| crystal | symmetry | expt. | method | volume per atom [Å³/atom] |
|---|---|---|---|---|
| KSnAs | P63mc | volume = 31.21 Å³/atom (diffraction) | DFT (r2SCAN) | 31.7 |